[r²SCAN] NaLiSeO4 in I-4: calculated direct band gap = 5.056 eV
[PBEsol0] HfSn2S4Se2 in Cm, no. 8, +2.4% biaxial strain in the (001) plane, other dimensions held: calculated direct band gap = 2.051 eV
[HSE06] SrSi2-type barium disilicide, +2.4% biaxial strain in the (001) plane: calculated direct band gap = 0.358 eV, strain-induced change in total energy = 8.917 meV atom⁻¹, mean biaxial stress (tension positive) = 2.336 GPa [measured: BaSi2 (Pnma): smallest direct gap 1.39 eV (film, 500 nm, 295 K, direct absorption edge from photocurrent spectrum)]
[TPSSh] CaSnP2O8 in C2/m, no. 12: calculated direct band gap = 5.117 eV
[HSE06] Pb2MgSSe2 in Imm2, no. 44, +1.5% uniaxial strain along [100], other dimensions held: calculated direct band gap = 1.706 eV
[M05-2X] wurtzite CdSe in P63mc, +2% uniaxial strain along [1-100], other dimensions held: calculated direct band gap = 3.759 eV [measured: CdSe (P63mc): band gap 1.75 eV (n-type)]
[MS2] KLuPo2 in P63/mmc, no. 194: calculated direct band gap = 1.503 eV
[revTPSS] TiSi3O8 in C2/m, no. 12: calculated direct band gap = 1.865 eV